formula, space group, system, measured, theory, remark, result
CoAl, R-3m, "(0001) in-plane biaxial strain of +1%, no out-of-plane cell relaxation", -, GGA-PBE, -, magnetic moment 0.68 μB/atom
D023 ZrAl3, I4/mmm, -, volume 17.34 Å³/atom (diffraction), GGA-PBEsol, -, volume 17.1 Å^3/atom
Nb4AsP3, C2, "+2.4% biaxial strain in the (001) plane, other dimensions held", -, r²SCAN, -, calculated bandgap energy 0.00 eV
CuAu-ordered InGaSb2, P-4m2, "ε_[110] = -2%, uniaxial", -, GGA-PBEsol, -, lowest zone-center optical phonon frequency (negative if imaginary) 40.85 cm⁻¹
Mn2ZrSnO6, R3, -, -, GGA-PBE, -, formation energy per atom -2.05 eV/atom
In4TeSeS2, P3m1, -, -, rSCAN, doubtful: it includes the strain energy of another functional's geometry, formation energy per atom -0.61 eV/atom
K2TaBiO6, P4/mmm, -, -, PET-MAD-S 1.6 (machine-learned potential), -, C44 83.96 GPa; Hill-averaged Poisson ratio 0.199; longitudinal sound velocity vl (polycrystalline) 6.481 km s⁻¹; transverse acoustic velocity vT in polycrystalline form 3.974 km s⁻¹; Debye temperature derived from elastic moduli 546.5 K
Gd2GeSi, Amm2, "biaxial ε∥ = +0.8%, (001) plane", -, GGA-PBEsol, -, magnetic moment 3.61 μB/atom
CsCdI2Br, Pmmm, -, -, GGA-PBEsol, -, volume 37.6 Å^3/atom
La2WO6, I-42m, -, -, HSE06@PBE, -, calculated lowest direct band-gap energy E_dir 6.082 eV
In4Al4As3Sb5, Pmm2, -, -, TPSS, doubtful: it includes the strain energy of another functional's geometry, formation energy per atom -0.16 eV/atom
InAlN2, Cm, -, "Al0.5In0.5N (alloy, wurtzite, P63mc): optical gap 2.56 eV (film, sputtered on sapphire, degenerate n-type 10^20-10^21 cm-3, Burstein-Moss shifted)", HSE06@PBE, -, calculated bandgap energy 2.31 eV
CoPdSi2, P21, "(001) in-plane biaxial strain of -4.5%, no out-of-plane cell relaxation", -, GGA-PBEsol, -, "near-Fermi-level density of states (DOS, window half-width ≈ 0.2 eV) 0.364 states/eV per atom; E_strained − E_unstrained 81.25 meV/atom; average in-plane stress (σxx + σyy)/2 (tensile > 0) -26.87 GPa"
Zr4AgCu, C2/m, +2.25% uniaxial strain along [010], -, PET-OMAD-S (machine-learned potential), -, volume 19.8 Å^3/atom
paratellurite (TeO2), -, "ε_[110] = -3.6%, uniaxial", -, r²SCAN, -, me* 0.84 m_e
MgPbSSe, R3m, -, -, r²SCAN, doubtful: it includes the strain energy of another functional's geometry, formation energy per atom -1.07 eV/atom
CoAu2Ag, Pmm2, "biaxial ε∥ = +1%, (001) plane", -, GGA-PBE, -, "near-Fermi-level density of states (DOS, window half-width ≈ 0.2 eV) 0.992 states/eV per atom; average Fermi velocity 2.896 10⁵ m/s; degree of spin polarisation around EF -67.49 %; largest atomic spin magnetic moment 1.842 μ_B; E_strained − E_unstrained 1.625 meV/atom; average in-plane stress (σxx + σyy)/2 (tensile > 0) 1.351 GPa"
VNiSi, F-43m, -, -, r²SCAN, -, "near-Fermi-level density of states (DOS, window half-width ≈ 0.2 eV) 1.110 states/eV per atom; average Fermi velocity 1.518 10⁵ m/s; degree of spin polarisation around EF 95.80 %; largest atomic spin magnetic moment 0.958 μ_B"
Sn3Ge2, P4/mbm, -, -, PET-OMat-S (machine-learned potential), -, volume 24.7 Å^3/atom
TiMo2N3, P63/mmc, -, -, PET-OMat-S (machine-learned potential), without LO-TO splitting, ω_max(Γ) 562 cm⁻¹
AgCuAs2S2, Pmn21, "uniaxially strained by -1.5% along [100], zero transverse strain", -, GGA-PBEsol, -, mean NN distance 2.293 Å; minimum first-shell coordination distance d_min of Ag 2.456 Å; longest Ag–neighbour distance in the first coordination sphere 2.510 Å
Hf3Ti5N8, P2/m, "biaxial ε∥ = +3%, (001) plane", -, r²SCAN, -, volume 10.7 Å^3/atom
ScIn4AlN6, Cm, "uniaxially strained by +2% along [100], zero transverse strain", -, GGA-PBE, -, mean NN distance 2.082 Å; minimum first-shell coordination distance d_min of Al 1.941 Å; longest Al–neighbour distance in the first coordination sphere 2.011 Å
LiRhZn2, Fm-3m, -, -, r²SCAN, -, volume 13.2 Å^3/atom
GaSc5N6, Amm2, "-1.5% biaxial strain in the (001) plane, other dimensions held", -, GGA-PBEsol, -, me* 0.45 m_e
MoS2, -, "ultrathin sheet, both in-plane lattice constants changed by -1.6%", -, GFN1-xTB (tight binding), -, lowest zone-center optical phonon frequency (negative if imaginary) 248.2 cm⁻¹
Ba3SrZr2O8, Amm2, "uniaxially strained by +3% along [001], zero transverse strain", -, GGA-PBE, doubtful, me* 0.54 m_e
W2Se3S, -, "ultrathin sheet, both in-plane lattice constants changed by -1%", -, HSE06@PBE, -, electron affinity χ 3.19 eV
Ga3NPAs, P3m1, -1.2% biaxial strain in the (11-20) plane, -, GGA-PBE, -, strain perpendicular to the (11-20) plane 0.979 %
TiO2, P42/nmc, under an applied pressure of 16 GPa, "TiO2 (anatase, I41/amd) at ambient pressure: hole mass 0.8 m_e", GGA-PBE, doubtful, hole effective mass mh* harmonically averaged over directions 1.054 m_e
AsSI, Pnma, +1% biaxial strain in the (001) plane, -, r²SCAN+D3(BJ), -, volume 27.8 Å^3/atom
PbSn5O6, P4mm, -, -, PBE0@PBE, -, calculated bandgap energy 1.32 eV